First-principles data

K4Cd4As2BiSb (space group I4mm), -2.4% biaxial strain in the (110) plane by DFT-PBEsol => volume 28.3 Å³/atom
monoclinic SbIn3S4Te2 (space group Cm, #8), +1.6% uniaxial strain along [001] by PET-OMAD-S+D3(BJ) (machine-learned potential) => volume 29.1 Å³/atom
Cs2FeBrF6 (space group I4/mmm), no spin by DFT-PBEsol (remark: doubtful: the cells may differ in a second way, such as a distortion that only some of them made, so their differences needn't come from the stated change) => volume 19.2 Å³/atom
monoclinic ordered Hf0.5Ti0.5TaO4 (space group P2/m, #10), at 2.5 GPa by PET-OMat-S (machine-learned potential) => volume 11.8 Å³/atom
orthorhombic Pd2Sb (space group Cmc2_1, #36) by MACE-MPA-0 (machine-learned potential) => volume 18.1 Å³/atom
L12 NbCo3, +1.6% uniaxial strain along [001] by DFT-PBEsol => volume 11.6 Å³/atom
monoclinic ordered HfZr0.25Ti0.75O (space group Cm, #8), +0.8% biaxial strain in the (010) plane by DFT-r2SCAN => volume 14.4 Å³/atom
fcc Xe (space group Fm-3m) by r²SCAN+rVV10 => volume 57.3 Å³/atom
CaRuC (space group P4/nmm), at 4.5 GPa by DFT-r2SCAN => volume 17.6 Å³/atom
cubic Mg2RuH6 (space group Fm-3m, #225) by MACE-MPA-0 (machine-learned potential) => volume 8.2 Å³/atom
BaVNiP2 (space group I-4m2) by DFT-PBEsol => volume 18.7 Å³/atom
monoclinic C22F14 (space group P2_1/c, #14), -3% biaxial strain in the (010) plane by r²SCAN+rVV10 => volume 10.3 Å³/atom; vs expt.: unstrained C22F14 (P21/c): volume 11.07 Å³/atom (173 K, diffraction)